Simulation summary

Calculations on MgZrAgTl (F-43m, no. 216) with DFT-PBE yield a B_0 of 78 GPa.
With PET-MAD-S 1.6 (machine-learned potential), we obtain for HfNbCN (P4/mmm, no. 123) a B_0 of 249 GPa.
Calculations on In3GaP4 (P-43m) with DFT-PBEsol yield a B_0 of 70 GPa.
With SevenNet-l3i5 (machine-learned potential), we obtain for KNaTa2O6 (P4/mmm, no. 123) a B_0 of 189 GPa.
Calculations on bct tin (I4/mmm, no. 139) with DFT-r2SCAN yield a B_0 of 51 GPa. In the lab, it shows a bulk modulus of 56.65 GPa (body-centered tetragonal, high-pressure phase, extrapolated to zero pressure, diamond anvil XRD).
With DFT-PBEsol, we obtain for ZrAs (F-43m) a B_0 of 81 GPa.
With PET-OMat-S (machine-learned potential), we obtain for TiSiC2 (P3m1, no. 156) a B_0 of 175 GPa.
Calculations on h-boron nitride with DFT (LDA) yield a B_0 of 151 GPa. Experimentally, it has a bulk modulus of 27.4 GPa (hexagonal layered, AA' stacking, 300 K, high-pressure powder XRD in diamond anvil cell).
Calculations on ordered In0.5Al0.5Sb (P3m1, no. 156) with DFT-PBEsol yield a B_0 of 48 GPa.
With PBE+rVV10L, we obtain for Sc3GaGe (Pm-3m, no. 221) a B_0 of 60 GPa.
With MACE-MPA-0 (machine-learned potential), we obtain for ScCd4 (I4/m, no. 87) a B_0 of 49 GPa.
With PET-OMat-S (machine-learned potential), we obtain for titanium (Fm-3m, no. 225) a B_0 of 86 GPa. Experiment gives Ti (P63/mmc) a bulk modulus of 105 GPa (polycrystal, 298 K).